Crystal; Symmetry; Case; Method; Remark; Result; experimental value
Sr2ZrTiO6; P4/mmm; at p = 1.5 GPa; DFT (PBE); -; cell volume per atom 13.3 Å^3/atom; -
MgCdSSe; P3m1; -; PBE0@PBE; -; calculated band-gap energy 3.37 eV; -
manganese telluride (MnTe); P63/mmc; +2.4% biaxial strain parallel to (0001); r2SCAN meta-GGA; -; "near-Fermi-level density of states (DOS, window half-width ≈ 0.2 eV) 0.812 states/eV per atom; mean carrier speed at the Fermi energy 3.580 10⁵ m/s; spin polarisation in the vicinity of the Fermi level -39.38 %; maximum local spin moment 3.252 Bohr magnetons"; unstrained MnTe (NiAs type, P63/mmc): ordered moment = 5 μB (for Mn)
FeCoNi; P3m1; -3% axial strain in the [0001] direction; MEAM (force field); -; cell volume per atom 11.2 Å^3/atom; -
Ta5NbN6; Cm; +0.5% biaxial strain in the (010) plane; r2SCAN meta-GGA; -; cell volume per atom 11.5 Å^3/atom; -
AlB2-type hafnium diboride; P6/mmm; -; DFT-LDA; -; cell volume per atom 9.5 Å^3/atom; volume = 9.90 Å³/atom (diffraction)
KLaZr2O6; Pmm2; -; DFT (PBE); -; m_e* 0.83 m₀; -
ScGa2Al3N6; P3m1; -; MACE-MPA-0 (machine-learned potential); -; bulk modulus 164 GPa; -
KAu3S2; C2/m; +1.5% axial strain in the [001] direction; PET-MAD-S 1.6 (machine-learned potential); -; "strain-induced change in total energy 0.250 meV per atom; uniaxial stress (tension positive) 0.179 GPa"; -
FePtNi6; P4/mmm; +1% biaxial strain parallel to (110); DFT (PBEsol); -; cell volume per atom 11.3 Å^3/atom; -
HfSiC2; P63mc; -; DFT (PBEsol); -; m_e* 0.49 m₀; -
rutile titanium dioxide; -; +1.2% biaxial strain parallel to (001); DFT (PBE); -; "strain-induced change in total energy 3.038 meV per atom; avg. in-plane stress (+ = tension) 3.812 GPa"; -
K2Sn2O3; I213; -; DFT (PBEsol); -; directionally averaged hole effective mass (harmonic mean) 0.199 m₀; -
Cd3Sc2SiO8; Cm; in the Cd3Ga2SiO8 lattice; DFT (PBE); -; m_e* 0.31 m₀; -
WMoSeTe3; -; 2D sheet; HSE06 hybrid DFT; -; calculated band-gap energy 1.55 eV; -
aluminum niobate (AlNbO4); P-4m2; at p = 8 GPa; DFT (PBE); -; (V − V_0)/V_0 -4.153 %; -
WNb2CrN4; P-3m1; -; SevenNet-0 (machine-learned potential); "not the ground state; without LO-TO splitting"; highest optical phonon frequency at Γ 444 1/cm; -
Nb3Mo3PtAl; R3; -; PW91; -; enthalpy of formation -0.25 eV per atom; -
aluminum antimonide (AlSb); -; -1.2% biaxial strain parallel to (001); r2SCAN meta-GGA; -; "strain-induced change in total energy 2.391 meV per atom; avg. in-plane stress (+ = tension) -1.100 GPa"; -
Hf2Zr3N5; R-3m; -; DFT (PBE); without LO-TO splitting; highest optical phonon frequency at Γ 507 1/cm; -
Ir5Sn7; I4mm; +3% uniaxial strain along [001]; DFT (PBE); -; "lattice parameter a 8.604 angstrom; c-axis length 6.753 angstrom; crystallographic density D_x 11.90 g/cc; mean nearest-neighbour distance 2.679 angstrom; shortest Sn–neighbor distance in the first coordination shell 2.625 angstrom; longest Sn bond length in the first coordination shell 3.376 angstrom"; -
CaHfV2O8; I-4m2; -; PBE+U; -; cell volume per atom 12.9 Å^3/atom; -
cubic barium titanate; -; +0.75% biaxial strain parallel to (001); rigid-ion Morse (force field); -; "strain-induced change in total energy 0.913 meV per atom; avg. in-plane stress (+ = tension) 1.506 GPa"; -
AgAuIn2O4; P-6m2; -; DFT (PBEsol); -; "lattice parameter a 3.296 angstrom; c-axis length 12.45 angstrom; crystallographic density D_x 8.486 g/cc; mean nearest-neighbour distance 2.081 angstrom"; -
Ti2NbCo9; Cmmm; +3.6% uniaxial strain along [100]; DFT (PBEsol); -; cell volume per atom 11.3 Å^3/atom; -
Ge3Si; P-6m2; +1% uniaxial strain along [0001]; GFN1-xTB (tight binding); -; "strain-induced change in total energy 0.844 meV per atom; uniaxial stress (tension positive) 1.139 GPa"; -
PdAu; R-3m; +0.75% biaxial strain parallel to (0001); SevenNet-l3i5 (machine-learned potential); -; "strain-induced change in total energy 1.145 meV per atom; avg. in-plane stress (+ = tension) 1.449 GPa"; -
CdMgGa4O8; F-43m; (001) biaxial strain, ε_∥ = +2%, ε_⊥ = 0; HSE06@PBE; -; calculated band-gap energy 3.58 eV; -
Sr2TiSnO6; P4/mmm; -; DFT (PBEsol); -; enthalpy of formation -2.79 eV per atom; -
SnZrO3; Pm-3m; -; PET-OMAD-S (machine-learned potential); -; cell volume per atom 14.0 Å^3/atom; -
lead palladium oxide (PbPdO2); Imma; -; DFT (PBE); -; cell volume per atom 15.8 Å^3/atom; volume = 15.05 Å³/atom (diffraction)
HfRuN2; P3m1; -; RPBE; -; mean carrier speed at the Fermi energy 2.611 10⁵ m/s; -